Benchmark for Tl2CuI3 (Pnnm)

Volume: experiment: 34.17 Å³/atom (diffraction) | calculated: r2SCAN+rVV10 33.47 Å³/atom